Calculated properties

1. Ce2PdIn8 (P4/mmm, No. 123), under 2 GPa: GGA-PBEsol V/N 23.1 Å^3/atom
2. tribarium silicate (I4/mcm, No. 140): GGA-PBEsol V/N 16.5 Å^3/atom; vs measured: volume = 16.62 Å³/atom (diffraction)
3. niobium diphosphide (C2/m, No. 12), -3% isotropic strain within the (010) plane: PET-MAD-S 1.6 (machine-learned potential) V/N 15.4 Å^3/atom
4. SbAl4PAs4 (Imm2, No. 44), under 4 GPa: PET-OMAD-S (machine-learned potential) V/N 22.7 Å^3/atom
5. TaNb3B4 (Pm-3m, No. 221): r2SCAN meta-GGA V/N 12.2 Å^3/atom
6. VMoNi8 (P4/m, No. 83): r2SCAN+rVV10 V/N 11.0 Å^3/atom
7. SrH2 (P63/mmc): HSE06 hybrid DFT V/N 13.9 Å^3/atom; vs measured: SrH2 (Pnma): volume = 14.93 Å³/atom (293 K, diffraction)
8. VCd3 (Pm-3m), -1% uniaxial strain along [110]: BEEF-vdW (remark: not the ground state) V/N 20.9 Å^3/atom
9. Cs4RbKAs2 (P-62m): PET-OMat-S (machine-learned potential) V/N 47.6 Å^3/atom
10. BaSr2AlO4F (I4/mcm), -0.8% biaxial strain in the (110) plane: SevenNet-l3i5 (machine-learned potential) V/N 15.2 Å^3/atom
11. AuSn4 (I4_1/a, No. 88): r2SCAN meta-GGA V/N 26.2 Å^3/atom; vs measured: AuSn4 (Aea2): volume = 24.84 Å³/atom (diffraction)
12. La2PdPtAu2Al4 (Amm2, No. 38): r2SCAN meta-GGA V/N 20.4 Å^3/atom
13. MgZnO2 (C2/m), +1.5% biaxial strain in the (001) plane: r2SCAN meta-GGA V/N 9.7 Å^3/atom
14. FeCo8 (I4/mmm, No. 139), ε_[100] = +0.8%, uniaxial: GGA-PBEsol V/N 10.5 Å^3/atom
15. In4GaP3As2 (Imm2), +1% biaxial strain in the (001) plane: HSE06 hybrid DFT V/N 25.7 Å^3/atom
16. nickel disulfide (P6_3mc, No. 186), ε_[11-20] = -3.6%, uniaxial: rVV10 V/N 16.6 Å^3/atom; vs measured: unstrained NiS2 (Pa-3): volume = 15.24 Å³/atom (135 K, diffraction)
17. TeSe3O8 (Pm, No. 6), ε_[010] = +1%, uniaxial: r2SCAN+D3(BJ) V/N 14.3 Å^3/atom
18. Ta9Nb2 (C2/m, No. 12): r2SCAN meta-GGA V/N 18.1 Å^3/atom
19. Hf2PdNiSi4 (Pm, No. 6): SCAN+rVV10 V/N 15.2 Å^3/atom
20. W2MoGe2Si4 (Fmm2, No. 42): GGA-PBEsol V/N 13.9 Å^3/atom
21. Ca5PdAu4 (P4/mmm): r2SCAN meta-GGA V/N 23.1 Å^3/atom
22. Zn4Pd6SnPb (C2/m, No. 12): GGA-PBEsol V/N 15.4 Å^3/atom
23. sodium oxide (Fd-3m, No. 227): r2SCAN meta-GGA V/N 40.9 Å^3/atom; vs measured: Na2O (Fm-3m): volume = 14.25 Å³/atom (diffraction)
24. LaRuMnSi2 (I-4m2): GGA-PBEsol V/N 17.0 Å^3/atom
25. UNi4Zn (F-43m, No. 216), +0.8% isotropic strain within the (001) plane: GGA-PBEsol V/N 13.0 Å^3/atom
26. PdFe6 (C2/m, No. 12): EAM (force field) V/N 12.0 Å^3/atom
27. Ag15P4S16Cl3 (I-43d), -1.5% biaxial strain in the (110) plane: GGA-PBEsol (remark: doubtful: the cells may differ in a second way, such as a distortion that only some of them made, so their differences needn't come from the stated change) V/N 20.6 Å^3/atom; vs measured: unstrained Ag15P4S16Cl3 (I-43d): volume = 21.49 Å³/atom (diffraction)
28. Pb3BeSSe3 (Cm, No. 8): MACE-MPA-0 (machine-learned potential) V/N 28.7 Å^3/atom
29. Sr3NiN2O (P4/mmm, No. 123): r2SCAN meta-GGA (remark: not the ground state) V/N 18.0 Å^3/atom
30. Tl2GeSe3 (P-1, No. 2), +1.5% isotropic strain within the (001) plane: PET-MAD-S 1.6 (machine-learned potential) V/N 31.0 Å^3/atom
31. Rb2Na2Ag2SbP (Pm): GGA-PBEsol V/N 28.4 Å^3/atom
32. Y4HfGe3O14 (R-3m, No. 166): GGA-PBEsol V/N 11.5 Å^3/atom